First-principles data

r2SCAN meta-GGA run on wurtz-kesterite Li2ZnSnS4 finished: lattice thermal conductivity along a at 300 K by the Boltzmann equation in r2SCAN = 8.81 W/(m K), lattice thermal conductivity along b at 300 K by the Boltzmann equation in r2SCAN = 7.70 W/(m K), lattice thermal conductivity along c at 300 K by the Boltzmann equation in r2SCAN = 7.84 W/(m K), free path beyond which half of the heat is carried at 300 K by the Boltzmann equation in r2SCAN = 115.7 nm, mean lattice thermal conductivity with one isotope of each element at 300 K by the Boltzmann equation in r2SCAN = 8.06 W/(m K), share of the heat-carrying phonons' scattering that is by four-phonon collisions at 300 K by the Boltzmann equation in r2SCAN = 10.9 %
r2SCAN meta-GGA run on half-Heusler zirconium nickel tin (F-43m, #216) finished: lattice thermal conductivity along a at 300 K by the Boltzmann equation in r2SCAN = 17.87 W/(m K), lattice thermal conductivity along b at 300 K by the Boltzmann equation in r2SCAN = 17.87 W/(m K), lattice thermal conductivity along c at 300 K by the Boltzmann equation in r2SCAN = 17.87 W/(m K), free path beyond which half of the heat is carried at 300 K by the Boltzmann equation in r2SCAN = 47.2 nm, mean lattice thermal conductivity with one isotope of each element at 300 K by the Boltzmann equation in r2SCAN = 19.93 W/(m K), share of the heat-carrying phonons' scattering that is by four-phonon collisions at 300 K by the Boltzmann equation in r2SCAN = 4.3 % [experiment: thermal conductivity 8.8 W/(m K) (half-Heusler, 298 K), thermal conductivity 18 W/(m K) (single crystal, 295 K, total conductivity)]
r2SCAN+rVV10 run on RbAs (P212121, #19) finished: lattice thermal conductivity along a at 300 K by the Boltzmann equation in r2SCAN = 0.83 W/(m K), lattice thermal conductivity along b at 300 K by the Boltzmann equation in r2SCAN = 0.42 W/(m K), lattice thermal conductivity along c at 300 K by the Boltzmann equation in r2SCAN = 0.46 W/(m K), free path beyond which half of the heat is carried at 300 K by the Boltzmann equation in r2SCAN = 7.1 nm, mean lattice thermal conductivity with one isotope of each element at 300 K by the Boltzmann equation in r2SCAN = 0.57 W/(m K), share of the heat-carrying phonons' scattering that is by four-phonon collisions at 300 K by the Boltzmann equation in r2SCAN = 10.4 %
r2SCAN meta-GGA run on NiTeO4 (P21/c, #14) (remark: without scattering by spins) finished: lattice thermal conductivity along a at 300 K by the Boltzmann equation in r2SCAN = 15.62 W/(m K), lattice thermal conductivity along b at 300 K by the Boltzmann equation in r2SCAN = 16.25 W/(m K), lattice thermal conductivity along c at 300 K by the Boltzmann equation in r2SCAN = 23.47 W/(m K), mean lattice thermal conductivity with one isotope of each element at 300 K by the Boltzmann equation in r2SCAN = 19.53 W/(m K), lattice thermal conductivity in its best direction at 300 K by the Boltzmann equation in r2SCAN = 25.25 W/(m K)
r2SCAN meta-GGA run on Ca4NiO6 (R-3c, #167) finished: lattice thermal conductivity along a at 300 K by the Boltzmann equation in r2SCAN = 4.80 W/(m K), lattice thermal conductivity along b at 300 K by the Boltzmann equation in r2SCAN = 4.80 W/(m K), lattice thermal conductivity along c at 300 K by the Boltzmann equation in r2SCAN = 6.17 W/(m K), free path beyond which half of the heat is carried at 300 K by the Boltzmann equation in r2SCAN = 16.5 nm, mean lattice thermal conductivity with one isotope of each element at 300 K by the Boltzmann equation in r2SCAN = 5.30 W/(m K), share of the heat-carrying phonons' scattering that is by four-phonon collisions at 300 K by the Boltzmann equation in r2SCAN = 6.2 %
r2SCAN meta-GGA run on BiMnS2Cl (Pnma, #62) (remark: without scattering by spins) finished: lattice thermal conductivity along a at 300 K by the Boltzmann equation in r2SCAN = 1.20 W/(m K), lattice thermal conductivity along b at 300 K by the Boltzmann equation in r2SCAN = 2.03 W/(m K), lattice thermal conductivity along c at 300 K by the Boltzmann equation in r2SCAN = 0.92 W/(m K), mean lattice thermal conductivity with one isotope of each element at 300 K by the Boltzmann equation in r2SCAN = 1.39 W/(m K), lattice thermal conductivity in its best direction at 300 K by the Boltzmann equation in r2SCAN = 2.03 W/(m K)
r2SCAN meta-GGA run on LaFeTeO6 (P-31c) (remark: without scattering by spins) finished: lattice thermal conductivity along a at 300 K by the Boltzmann equation in r2SCAN = 5.80 W/(m K), lattice thermal conductivity along b at 300 K by the Boltzmann equation in r2SCAN = 5.80 W/(m K), lattice thermal conductivity along c at 300 K by the Boltzmann equation in r2SCAN = 4.90 W/(m K), mean lattice thermal conductivity with one isotope of each element at 300 K by the Boltzmann equation in r2SCAN = 5.52 W/(m K), lattice thermal conductivity in its best direction at 300 K by the Boltzmann equation in r2SCAN = 5.80 W/(m K)
r2SCAN meta-GGA run on Ag6SiO4(SO4) (I41/amd, #141) (remark: without scattering by electrons) finished: lattice thermal conductivity along a at 300 K by the Boltzmann equation in r2SCAN = 1.20 W/(m K), lattice thermal conductivity along b at 300 K by the Boltzmann equation in r2SCAN = 1.20 W/(m K), lattice thermal conductivity along c at 300 K by the Boltzmann equation in r2SCAN = 1.49 W/(m K), mean lattice thermal conductivity with one isotope of each element at 300 K by the Boltzmann equation in r2SCAN = 1.30 W/(m K), lattice thermal conductivity in its best direction at 300 K by the Boltzmann equation in r2SCAN = 1.49 W/(m K)